Calculated properties

1. Ga2SSn(110) slab (space group #122): r2SCAN meta-GGA surface energy per unit area 0.49 J m⁻²
2. tetragonal SrHfO3 (space group I4/mcm): r2SCAN meta-GGA volume 13.7 A^3/atom
3. Ag2GeSSe2(100) slab (space group #36): HSE06, as a correction to r2SCAN+rVV10 HSE06 ionization potential of the most stable surface 5.72 eV, EA (HSE06) 4.55 eV
4. Ca7Mg4PdO12 (space group Cm), no spin: PBE0 formation energy from the elements -2.64 eV atom⁻¹
5. antiperovskite CMgNi3: DFT (PBEsol) net magnetic moment μ 0.00 μ_B/atom
6. OSc3Sn (space group #221): r2SCAN+rVV10 bulk elastic modulus 111 GPa
7. titanium mononitride, neutral nitrogen-site vacancy, N-rich: DFT (PBEsol) E_f 2.80 eV
8. calcium indium sulfide (space group #74): r2SCAN meta-GGA volume 24.2 A^3/atom; vs measured: CaIn2S4 (Fd-3m): volume = 22.33 Å³/atom (diffraction)
9. O7SbVY2 (space group #74): r2SCAN+U volume 12.2 A^3/atom
10. AlZr4N3 (space group P63/mmc): DFT (PBEsol) net magnetic moment μ 0.00 μ_B/atom
11. Ba2GaTe5Y (space group #36): an optimally tuned hybrid with spin-orbit coupling calculated band gap Eg 1.29 eV; vs measured: band gap = 1.08 eV (powder, diffuse reflectance)
12. Ni7PtSi8 (space group #2), neon interstitial: r2SCAN meta-GGA excess volume of the cell with one added Ne atom over the pristine cell 18.6 Å3, Ne-induced change in net cell magnetic moment (one atom added) 0.00 μ_B